Crystal  Symmetry  Case  measured  Functional  Remark  Result
Cu2NiO3  P42/mmc  +2.4% uniaxial strain along [110]  -  PBE  -  density of states within about 0.4 eV of the Fermi energy 0.636 states/eV per atom; E_strain 0.842 meV per atom; uniaxial normal stress (compression negative) 1.209 GPa
Sb2Ta3  R-3m  -  -  PBEsol  -  density of states within about 0.2 eV of the Fermi energy 0.602 states/eV per atom
magnesium tantalate  P42/mnm  +3.6% uniaxial strain along [001]  -  PBEsol  -  ⟨ε⊥⟩ -1.044 %
AgFLuN  R3m  -  -  PET-MAD-S 1.6+D3(BJ) (machine-learned potential)  -  lowest ω_opt(Γ) (< 0 if imaginary) 54.77 cm-1
gallium phosphide  R-3m  at 8 GPa  GaP (F-43m) at ambient pressure: volume 20.24 Å³/atom (diffraction)  r²SCAN+D3(BJ)  -  volume per atom 18.8 A^3/atom
W2MoN3  R3  -1.6% biaxial strain in the (0001) plane  -  PBEsol  -  volume per atom 11.3 A^3/atom
In3Lu2Zn3  Pmm2  -  -  PBE  doubtful  density of states within about 0.2 eV of the Fermi energy 0.413 states/eV per atom
Al2N4NbO2Ta  P1  -  -  PBE  -  volume per atom 16.6 A^3/atom